According to r2SCAN, fluorite-type gadolinium dihydride has a relative volume increase over the lattice with all hydrogen extracted of 6.1 %, an average binding energy per H atom of 1.14 eV, an E_hull of the fully H-depleted phase (that phase excluded from the hull) of 64 meV/atom and a magnitude of the volume expansion relative to the H-free host of 6.14 %.
At the r²SCAN+U level, delafossite YCuO2 (space group R-3m) shows a volume of 15 Å³/atom.
At the r2SCAN level, SmPaO4 (space group I4_1/amd, #141) (treated as non-magnetic) shows a volume of 13 Å³/atom.
At the r2SCAN level, the La2Rh5B4(111) surface (space group Fmmm, #69) shows a vacuum work function of 3.1 eV.
According to r2SCAN, the Cr2VO6(100) surface (space group P4_2/mnm, #136) has a surface energy γ of 0.9 J/m².
Measurements on MgF2 (P42/mnm) find a volume of 10.87 Å³/atom (diffraction). According to r2SCAN, tetragonal magnesium fluoride has a volume of 11 Å³/atom.
At the HSE06 level, CoH6C4O6 (space group P2_1/c, #14) shows a calculated min. direct gap of 4.76 eV.
At the r²SCAN+rVV10 level, the TlBiP2S6(102) surface (space group P2_1, #4) shows a surface energy γ of 0.3 J/m².